Calculated properties

Within MACE-MPA-0 (machine-learned potential), rhombohedral In5N4As (R3m) is found to have a bulk modulus K of 92 GPa.
monoclinic CuNi3Ir3 (Cm) was studied in PBEsol, where its V/N equals 12.3 A^3/atom.
hexagonal AlCrZr4N2 (P-6m2) was studied in MACE-MPA-0 (machine-learned potential), where its enthalpy of formation equals -0.84 eV/atom.
monoclinic AlGaInSe3 (Cm) was studied in r²SCAN+D3(BJ), where its calculated density equals 4.708 g/cm3, its ⟨d_NN⟩ equals 2.469 Å, its cell parameter a equals 16.85 Å, its b-axis length equals 3.835 Å, its lattice parameter c equals 10.08 Å and its lattice angle β of the conventional cell equals 103.8 deg.
Within OFR2, cubic perovskite BiBaO3 (pressure: 2 GPa) is found to have a V/N of 16.3 A^3/atom. In experiments on BiBaO3 (C2/m) at ambient pressure, the volume is 16.35 Å³/atom (diffraction).
Within r2SCAN, orthorhombic Al6W2Ti (C222) is found to have a cell parameter a of 4.885 Å, a b-axis length of 8.437 Å, a lattice parameter c of 6.804 Å, a calculated density of 6.839 g/cm3, a ⟨d_NN⟩ of 2.624 Å and a minimum first-shell coordination distance d_min of Ti of 2.716 Å.
Within HSE06, delafossite InCuO2 (R-3m) is found to have an electron effective mass of 0.46 mₑ.
Mg2ZrTaN4 (Imma) (Imma order with 46% unlike pairs) was studied in r²SCAN+SOC, where its density of states N(E) averaged over approximately E_F ± 0.4 eV equals 0.208 states/eV per atom.
Within HSE06, tetragonal MnRb2CsO4 (I-4) is found to have a calculated density of 3.724 g/cm3, a ⟨d_NN⟩ of 2.127 Å, a cell parameter a of 5.857 Å, a lattice parameter c of 10.99 Å and an average of the 4 shortest interatomic distances from the Mn site of 1.692 Å.
Within HSE06, infinite-layer NiLaO2 (remark: doubtful) is found to have a G_H of 67.74 GPa, a VRH Young's modulus of 177.2 GPa, a C11 of 308.4 GPa, a C12 of 127.1 GPa, a C13 of 66.33 GPa and a C33 of 261.7 GPa.
tetragonal WCrMo (P-4m2) (using the TaCrW cell parameters) was studied in PBEsol, where its density of states N(E) averaged over approximately E_F ± 0.4 eV equals 1.278 states/eV per atom.
monoclinic InSe (C2/m) was studied in HSE06+D3, where its cell parameter a equals 11.52 Å, its b-axis length equals 4.073 Å, its lattice parameter c equals 5.109 Å, its calculated density equals 5.697 g/cm3, its ⟨d_NN⟩ equals 2.663 Å and its lattice angle β of the conventional cell equals 109.6 deg. Experimentally, InSe (phase not stated) has a density of 5.55 g/cm³.